First-principles data

Compound & Space group & System & Functional & Remark & Result & experiment \\
\hline
CuPt-ordered InAlP2 & #160 & - & LDA & - & calculated direct band gap 1.527 eV & In0.5Al0.5P (zincblende random alloy, F-43m): smallest direct gap 2.6 eV (film, low-temperature optical absorption) \\
InVC2 & #160 & - & AM05 & doubtful: it includes the strain energy of another functional's geometry & formation enthalpy 0.69 eV per atom & - \\
K3Ru2OBr10 & I4/mmm & - & PBE & - & N(E) within ~0.4 eV of EF 0.565 states/eV per atom & - \\
CaLaNi2O6 & #225 & - & MACE-MPA-0 (machine-learned potential) & without LO-TO splitting & ω_max(Γ) 446 cm^-1 & - \\
ScGeSbTe4 & #119 & - & PBEsol & - & formation enthalpy -0.39 eV per atom & - \\
YSc2In2N5 & #65 & - & HSEsol & doubtful: it includes the strain energy of another functional's geometry & relative energy vs. I4mm ordering 3.258 meV per atom & - \\
Na3GdBr6 & #146 & under uniaxial strain of +0.75% in the [0001] direction & PET-OMat-S (machine-learned potential) & - & strain energy 0.105 meV per atom; axial stress under uniaxial loading (tensile positive) 0.137 GPa & - \\
MoS2 & - & 2D sheet, under an in-plane biaxial strain of +0.8% & HSE06 & - & calculated direct band gap 2.204 eV & - \\
wurtzite CdSe & P63mc & +3% uniaxial strain along [0001] & PET-OMAD-S+D3(BJ) (machine-learned potential) & - & strain energy 4.429 meV per atom; axial stress under uniaxial loading (tensile positive) 1.790 GPa & - \\
Pb3HfTi2O9 & #65 & - & SevenNet-0 (machine-learned potential) & - & minimum optical phonon frequency ω_min at the Γ point (imaginary modes negative) -187.0 cm^-1 & - \\
In3GaAl2P6 & #156 & +1.12% shear, axes [11-20] and [0001] & PBEsol & - & mean nearest-neighbor separation 2.424 angstrom; shortest Al–X distance (X in the first shell) 2.354 angstrom; d_max from Al to its first coordination shell 2.426 angstrom & - \\
CdZnSSe & #160 & - & PET-OMat-S (machine-learned potential) & without LO-TO splitting & ω_max(Γ) 261 cm^-1 & - \\
Cd5STe4 & #160 & under uniaxial strain of +1.6% in the [11-20] direction & Stillinger-Weber (force field) & - & mean atomic volume 32.2 Å³ per atom & - \\
LaFeCu4Sn & #62 & - & PBE & - & lattice constant a 8.333 angstrom; cell length b 5.253 angstrom; unit-cell edge length c 10.67 angstrom & - \\
MnCoPtPd & #25 & under uniaxial strain of -0.5% in the [100] direction & PET-OMat-S (machine-learned potential) & - & mean atomic volume 14.0 Å³ per atom & - \\
CsCdF2I & #47 & biaxially strained by +0.5% in the (001) plane & PBE & - & calculated direct band gap 2.240 eV & - \\
ScMnCo & #74 & +2.25% shear, axes [010] and [001] & r2SCAN & not the ground state & magnetic moment per atom 0.82 μB per atom & - \\
GaBP2 & R3m & - & LDA & doubtful: the gap is so narrow that the bands may be inverted & hole effective mass (harmonic mean over directions) 0.261 m_e & - \\
WS2 & #227 & same cell size and shape as SnS2 & PBEsol & - & mean nearest-neighbor separation 2.494 angstrom; ⟨dNN⟩ (W site, 6-fold coordination) 2.494 angstrom & - \\
CoSi & #216 & - & LDA & - & N(E) within ~0.2 eV of EF 0.489 states/eV per atom; mean Fermi velocity ⟨vF⟩ 5.891 10⁵ m/s & - \\
Si2CGe & Cm & -1% biaxial strain in the (010) plane & CHGNet 0.3.0 (machine-learned potential) & doubtful: it relaxed to a cell whose proportions differ from the given one's by over 8% & mean atomic volume 14.6 Å³ per atom & - \\
TiSiC2 & #160 & - & PBEsol & - & mean atomic volume 11.6 Å³ per atom & - \\
1T-NbSe2 & - & - & GFN1-xTB (tight binding) & without LO-TO splitting & ω_max(Γ) 274 cm^-1 & - \\
TaIrTe4 & - & sheet, +1% biaxial strain in its plane & PBE & - & calculated electronic band gap 0.00 eV & - \\